| Compound | Space group | Case | lab value | Method | Remark | Result |
|---|---|---|---|---|---|---|
| InAlSb2 | P-4m2 | +1% uniaxial strain along [100], other dimensions held | - | mBJ | doubtful | effective mass of electrons 0.08 m_0 |
| FeBr2 | - | sheet, +2% biaxial strain in its plane | - | r2SCAN | - | softest optical mode frequency at q = 0 (negative if unstable) -32.11 cm^-1 |
| PtIrSi2 | Pmn2_1 | +1% uniaxial strain along [100] | - | r2SCAN | - | volume 14.7 A^3/atom |
| ZrSn3Se8 | P-3m1 | -1.5% biaxial strain in the (0001) plane | - | rVV10 | - | calculated smallest direct gap 0.670 eV |
| Ni2PtRuSi4 | Pm | +3% uniaxial strain along [100], other dimensions held | - | PET-MAD-S 1.6 (machine-learned potential) | - | energy relative to the unstrained structure 10.05 meV/atom; applied uniaxial stress (σ > 0 for tension) 7.767 GPa |
| lanthanum copper oxysulfide (LaCuOS) | P4/nmm | +3% uniaxial strain along [110] | - | PBEsol | without LO-TO splitting | maximum zone-center phonon frequency (no LO-TO splitting) 471 cm^-1 |
| ordered InCl0.5Br0.5 | P4/mmm | - | - | LDA | - | ΔHf -0.88 eV/atom |
| hcp osmium | - | - | - | WC | - | electronic density of states near the Fermi level (within about 0.2 eV) 0.583 states/eV per atom; Fermi-surface average of vF 7.882 10⁵ m/s |
| FeTiSr2O6 | P4/mmm | - | - | PBEsol | - | ΔHf -2.68 eV/atom |
| carbon (C) | R-3m | -0.8% biaxial strain in the (0001) plane | unstrained C (diamond, Fd-3m): highest zone-centre phonon = 1332 cm⁻¹ (single crystal, Raman) | LDA | without LO-TO splitting | maximum zone-center phonon frequency (no LO-TO splitting) 1660 cm^-1 |
| In5AlP6 | P-4m2 | +2.4% uniaxial strain along [001], other dimensions held | - | HSE06@PBE | - | calculated smallest direct gap 1.230 eV |
| TaRu | P4/mmm | - | - | PET-OMat-S (machine-learned potential) | - | softest optical mode frequency at q = 0 (negative if unstable) 142.7 cm^-1 |
| RhMn | Pm-3m | - | - | MACE-MPA-0 (machine-learned potential) | without LO-TO splitting | maximum zone-center phonon frequency (no LO-TO splitting) 197 cm^-1 |
| BaSrHf2O6 | R3m | - | - | LDA | without LO-TO splitting | maximum zone-center phonon frequency (no LO-TO splitting) 861 cm^-1 |
| ordered Cd0.6Zn0.4S0.6Se0.4 | Cm | +0.75% uniaxial strain along [001] | - | PBEsol | - | harmonic mean of the directional hole effective masses 0.248 m_0; energy relative to the unstrained structure 0.275 meV/atom; applied uniaxial stress (σ > 0 for tension) 0.611 GPa |
| CuCo | P-6m2 | - | - | LDA | - | electronic density of states near the Fermi level (within about 0.2 eV) 1.032 states/eV per atom; Fermi-surface average of vF 3.151 10⁵ m/s; spin polarisation in the vicinity of the Fermi level -67.91 %; maximum site-projected spin moment 1.546 μB |
| Pb5HfC3Ge3 | P3m1 | at 8 GPa | - | r2SCAN+rVV10 | - | electronic density of states near the Fermi level (within about 0.4 eV) 0.383 states/eV per atom |
| TaBiSn2O6 | R-3 | - | - | PBE | - | calculated electronic band gap 1.97 eV |
| Mg4BaSi3 | P4/mmm | - | - | SevenNet-l3i5 (machine-learned potential) | - | Voigt–Reuss–Hill shear modulus 22.59 GPa; polycrystalline Young's modulus (Hill) 59.11 GPa; second-order elastic constant C11 83.40 GPa; second-order elastic constant C12 34.58 GPa; second-order elastic constant C13 37.32 GPa; second-order elastic constant C33 77.45 GPa |
| Al3GaIn2P6 | Cm | - | - | PW91 | - | harmonic mean of the directional hole effective masses 0.265 m_0 |
| Al2GaB2N5 | R3m | -1.2% uniaxial strain along [0001] | - | PBE | without LO-TO splitting | maximum zone-center phonon frequency (no LO-TO splitting) 1152 cm^-1 |
| Li7NbO6 | R3 | +3% biaxial strain in the (10-10) plane, other dimensions held | - | PBEsol | - | harmonic mean of the directional hole effective masses 1.281 m_0; energy relative to the unstrained structure 10.14 meV/atom; average in-plane stress (σxx + σyy)/2 (tensile > 0) 6.152 GPa |
| lutetium scandate (LuScO3) | R3m | - | - | PBEsol | - | cell parameter a 3.475 Å; lattice constant c 18.34 Å; density ρ 6.958 g/cc; average nearest-neighbor distance 2.070 Å; shortest O nearest-neighbour distance 2.015 Å; distance from O to its farthest first-shell neighbor 2.299 Å |
| B2 AuMg | Pm-3m | - | - | PW91 | doubtful | Fermi-surface average of vF 13.09 10⁵ m/s |
| alpha-aluminum fluoride | R-3c | +3% biaxial strain in the (0001) plane, other dimensions held | unstrained AlF3 (R-3c): band gap = 11.0 eV (approximate value) | HSE06@PBE | - | calculated electronic band gap 9.86 eV |
| Fe2KSb2 | I4/mmm | - | - | PBEsol | doubtful | electronic density of states near the Fermi level (within about 0.2 eV) 0.419 states/eV per atom |
| Ru2SrPbO6 | P4mm | - | - | SevenNet-0 (machine-learned potential) | - | softest optical mode frequency at q = 0 (negative if unstable) -93.08 cm^-1 |
| wurtzite AlSb | P63mc | - | AlSb (F-43m): volume = 28.86 Å³/atom (diffraction) | RPBE | - | volume 30.8 A^3/atom |
| Li2PbGeS4 | I-4 | - | - | PBEsol | - | harmonic mean of the directional hole effective masses 0.959 m_0 |
| LaSbN2Cl2 | Pmm2 | - | - | PBE+D3(BJ) | doubtful: the average over energy may be far from the value at the Fermi level itself, and can even change the other way | electronic density of states near the Fermi level (within about 0.2 eV) 0.233 states/eV per atom |
| Al2B3N5 | R3m | - | - | PET-OMAD-S (machine-learned potential) | - | volume 7.7 A^3/atom |
| SnZnTe2 | - | sheet, -1.5% biaxial strain in its plane | - | PBE | doubtful | ionisation energy 5.56 eV |